Crystal  Space group  System  Method  Calculated lowest direct bandgap [eV]  lab value
InSb2S4Cl  C2/m, monoclinic  geometry: r2SCAN-rVV10  r2SCAN0  3.02  band gap 1.8 eV (UV-vis diffuse reflectance)
α-As2Te3  C2/m, monoclinic  -  optB86b-vdW  0.43  band gap 1.0 eV (298 K)